Crystal  Space group  Case  Functional  Theoretical Eg^dir [eV]  expt.
orthorhombic tridymite (SiO2)  C2221, #20  +2% [001] uniaxial strain, lateral dimensions fixed  HSE06@PBE  7.309  unstrained SiO2 (P42/mnm): optical gap = 8.75 eV (single crystal, 290 K, optical absorption threshold)